First-principles data

## YAlO3 (R-3c, rhombohedral), under biaxial strain of +2.25% in the (0001) plane
PBE results
calculated electronic band gap: 4.8 eV

## Au3La (Fm-3m), on the lattice of Mg3La
WC results
calculated electronic band gap: 0.0 eV

## R8 Si
PBEsol results
calculated electronic band gap: 0.0 eV
measured: Si (Fd-3m): band gap = 1.11 eV (298 K)

## TiHfCN (Pm, monoclinic), +0.8% [001] uniaxial strain
PBEsol results
calculated electronic band gap: 0.0 eV

## ordered MoS1.5Se0.5 (R3m, rhombohedral), under biaxial strain of -3% in the (0001) plane
PBE+D3(BJ) results
calculated electronic band gap: 0.8 eV
measured: MoS1.5Se0.5 (alloy, P63/mmc): optical gap = 1.79 eV (1 layer, photoluminescence)

## marcasite-type RuSb2
HSE06 results
calculated electronic band gap: 0.6 eV
measured: band gap = 0.29 eV (marcasite, single crystal, electrical resistivity)

## IrCS4 (P21/c)
PBE results
calculated electronic band gap: 0.0 eV

## HgZnSiS4 (I-4, tetragonal), in the unit cell of HgZnSiSe4
MS2 results
calculated electronic band gap: 1.5 eV

## ordered W0.75Mo0.25O3 (Amm2, orthorhombic), +2.4% [010] uniaxial strain
PBE results
calculated electronic band gap: 0.3 eV

## beta-Sn3N4 (P6_3/m, hexagonal), -1% [0001] uniaxial strain
PBE results
calculated electronic band gap: 0.2 eV
measured: unstrained Sn3N4 (γ, spinel, Fd-3m): band gap = 1.55 eV

## ordered PbS0.5Se0.5 (R-3m, rhombohedral)
PBE results
calculated electronic band gap: 0.5 eV
measured: PbS0.5Se0.5 (alloy, Fm-3m): band gap = 0.33 eV (300 K)

## Bi3Sb3Se4S2 (P3m1), at 4.5 GPa
rev-vdW-DF2 results
calculated electronic band gap: 0.0 eV